DFT results

## delafossite AgInO2 [#166]
r²SCAN+rVV10 results
isotropic shear modulus μ (Hill approximation): 30.02 GPa
Hill Young's modulus EH: 83.71 GPa
second-order elastic constant C11: 186.2 GPa
second-order elastic constant C12: 78.41 GPa
second-order elastic constant C13: 92.01 GPa
second-order elastic constant C33: 336.4 GPa

## orthorhombic Cd2SnO4
MACE-MPA-0 (machine-learned potential) results
isotropic shear modulus μ (Hill approximation): 43.95 GPa
Hill Young's modulus EH: 119.0 GPa

## rhombohedral ordered CdSe0.2Te0.8 [#160]
SevenNet-0 (machine-learned potential) results
isotropic shear modulus μ (Hill approximation): 10.10 GPa
Hill Young's modulus EH: 27.67 GPa
second-order elastic constant C11: 51.09 GPa
second-order elastic constant C12: 28.44 GPa
second-order elastic constant C13: 26.13 GPa
second-order elastic constant C33: 54.45 GPa

## monoclinic ordered Sc0.5In0.375Al0.125N [#8]
PET-MAD-S 1.6+D3(BJ) (machine-learned potential) results
isotropic shear modulus μ (Hill approximation): 138.5 GPa
Hill Young's modulus EH: 340.3 GPa
νH: 0.228
speed of sound (longitudinal, polycrystalline): 8.019 km s⁻¹
polycrystalline shear wave velocity: 4.758 km s⁻¹
Debye temperature (elastic): 700.0 K

## GaIn3Sb3As [Aem2]
PET-OMat-S+D3(BJ) (machine-learned potential) results
isotropic shear modulus μ (Hill approximation): 21.95 GPa
Hill Young's modulus EH: 56.81 GPa
max. Γ phonon freq. (computed cell): 225.7 cm-1
mixing enthalpy with respect to Pmm2 GaIn3As4 and Pmm2 GaIn3Sb4: 5.426 meV per atom

## monoclinic ordered Ca5Zn0.5Cd0.5O6 [#12]
MACE-MPA-0 (machine-learned potential) results
isotropic shear modulus μ (Hill approximation): 60.15 GPa
Hill Young's modulus EH: 151.9 GPa
max. Γ phonon freq. (computed cell): 499.9 cm-1
mixing enthalpy with respect to P2/m Ca5ZnO6 and P2/m Ca5CdO6: 1.789 meV per atom
νH: 0.263
speed of sound (longitudinal, polycrystalline): 6.936 km s⁻¹

## ScGaIn2O6 [R3]
PBE results
isotropic shear modulus μ (Hill approximation): 69.37 GPa
Hill Young's modulus EH: 182.1 GPa
max. Γ phonon freq. (computed cell): 609.4 cm-1
mixing enthalpy with respect to R3c ScInO3 and R3c GaInO3: 3.105 meV per atom
νH: 0.313
speed of sound (longitudinal, polycrystalline): 6.481 km s⁻¹

## cubic Sc8CuAg3Al4 [#221]
SevenNet-l3i5 (machine-learned potential) results
isotropic shear modulus μ (Hill approximation): 20.61 GPa
Hill Young's modulus EH: 56.78 GPa
max. Γ phonon freq. (computed cell): 229.4 cm-1
mixing enthalpy with respect to Fm-3m Sc2CuAl and Fm-3m Sc2AgAl: -0.070 meV per atom

## spinel CdIn2O4 [Fd-3m]
MACE-MPA-0+D3(BJ) (machine-learned potential) results
isotropic shear modulus μ (Hill approximation): 43.85 GPa
Hill Young's modulus EH: 118.5 GPa
second-order elastic constant C11: 169.4 GPa
second-order elastic constant C12: 115.1 GPa
second-order elastic constant C44: 60.46 GPa

## monoclinic SnGe2Si9 [#8]
GFN1-xTB (tight binding) results
isotropic shear modulus μ (Hill approximation): 41.66 GPa
Hill Young's modulus EH: 106.8 GPa
max. Γ phonon freq. (computed cell): 452.0 cm-1
mixing enthalpy with respect to R3m GeSi3 and R3m SnSi3: -52.35 meV per atom
νH: 0.282
Vickers hardness (empirical model): 6.290 GPa

## cubic ordered Sn0.25Ge0.75Te [#221]
PET-MAD-S 1.6 (machine-learned potential) results
isotropic shear modulus μ (Hill approximation): 30.66 GPa
Hill Young's modulus EH: 74.73 GPa
experiment: Sn0.25Ge0.75Te (alloy, R3m): shear modulus = 16.5 GPa (resonant ultrasound spectroscopy at room temperature), Young's modulus = 42.9 GPa (resonant ultrasound spectroscopy at room temperature)

## orthorhombic ordered NiGe0.5Si0.5 [#25]
MACE-MPA-0 (machine-learned potential) results
isotropic shear modulus μ (Hill approximation): 54.73 GPa
Hill Young's modulus EH: 147.1 GPa
second-order elastic constant C11: 169.8 GPa
second-order elastic constant C12: 145.1 GPa
second-order elastic constant C13: 112.1 GPa
second-order elastic constant C33: 384.6 GPa

## cubic NaLiSe [#216]
SevenNet-l3i5 (machine-learned potential) results
isotropic shear modulus μ (Hill approximation): 12.06 GPa
Hill Young's modulus EH: 31.41 GPa
second-order elastic constant C11: 49.93 GPa
second-order elastic constant C12: 14.78 GPa
second-order elastic constant C44: 9.33 GPa

## monoclinic Hf3SSe5 [#8]
PET-OMAD-S+D3(BJ) (machine-learned potential) results
isotropic shear modulus μ (Hill approximation): 32.61 GPa
Hill Young's modulus EH: 78.25 GPa
νH: 0.200

## rhombohedral ZnHfO3 [#161]
MACE-MPA-0 (machine-learned potential) results
remark: doubtful
isotropic shear modulus μ (Hill approximation): 86.80 GPa
Hill Young's modulus EH: 225.4 GPa
second-order elastic constant C11: 348.5 GPa
second-order elastic constant C12: 169.3 GPa
second-order elastic constant C13: 122.6 GPa
second-order elastic constant C33: 219.7 GPa

## L12 Pd3Au
EAM (force field) results
isotropic shear modulus μ (Hill approximation): 41.51 GPa
Hill Young's modulus EH: 115.7 GPa
ΔE_mix vs. Fm-3m Au and Fm-3m Pd: -29.40 meV per atom

## monoclinic ordered Mg0.8Zn0.2O [#12]
rigid-ion Morse (force field) results
isotropic shear modulus μ (Hill approximation): 103.0 GPa
Hill Young's modulus EH: 257.8 GPa

## monoclinic ordered Ta0.75Nb0.25NO [#8]
MACE-MPA-0+D3(BJ) (machine-learned potential) results
isotropic shear modulus μ (Hill approximation): 60.15 GPa
Hill Young's modulus EH: 164.0 GPa
max. Γ phonon freq. (computed cell): 918.9 cm-1
mixing enthalpy with respect to C2/m TaNO and C2/m NbNO: -4.014 meV per atom
νH: 0.363
speed of sound (longitudinal, polycrystalline): 6.069 km s⁻¹

## α′-CoFe
PET-OMat-S (machine-learned potential) results
isotropic shear modulus μ (Hill approximation): 78.63 GPa
Hill Young's modulus EH: 205.7 GPa
second-order elastic constant C11: 232.4 GPa
second-order elastic constant C12: 151.6 GPa
second-order elastic constant C44: 122.5 GPa

## NbWSi4 [C2/m]
PET-MAD-S 1.6 (machine-learned potential) results
isotropic shear modulus μ (Hill approximation): 159.1 GPa
Hill Young's modulus EH: 366.4 GPa
νH: 0.152
speed of sound (longitudinal, polycrystalline): 7.070 km s⁻¹
polycrystalline shear wave velocity: 4.531 km s⁻¹
Debye temperature (elastic): 616.4 K

## Ta5NbAs2P4 [Cm]
MACE-MPA-0 (machine-learned potential) results
isotropic shear modulus μ (Hill approximation): 124.5 GPa
Hill Young's modulus EH: 311.2 GPa
max. Γ phonon freq. (computed cell): 351.0 cm-1
mixing enthalpy with respect to Cm Nb3AsP2 and Cm Ta3AsP2: 3.016 meV per atom
νH: 0.249
speed of sound (longitudinal, polycrystalline): 5.850 km s⁻¹

## rhombohedral ordered CdSe0.5Te0.375S0.125 [#160]
PET-OMAD-S (machine-learned potential) results
isotropic shear modulus μ (Hill approximation): 13.52 GPa
Hill Young's modulus EH: 37.00 GPa
second-order elastic constant C11: 69.78 GPa
second-order elastic constant C12: 37.99 GPa
second-order elastic constant C13: 33.41 GPa
second-order elastic constant C33: 72.98 GPa

## orthorhombic Si3C [#44]
Tersoff (force field) results
isotropic shear modulus μ (Hill approximation): 89.70 GPa
Hill Young's modulus EH: 223.0 GPa
ΔE_mix vs. P63/mmc Si and P63/mmc C: -108.1 meV per atom
νH: 0.243
Vickers hardness (empirical model): 13.54 GPa
speed of sound (longitudinal, polycrystalline): 9.798 km s⁻¹

## orthorhombic RuNiSi2 [#31]
PET-OMat-S (machine-learned potential) results
isotropic shear modulus μ (Hill approximation): 96.45 GPa
Hill Young's modulus EH: 247.5 GPa
νH: 0.283
speed of sound (longitudinal, polycrystalline): 6.794 km s⁻¹
polycrystalline shear wave velocity: 3.736 km s⁻¹
Debye temperature (elastic): 527.7 K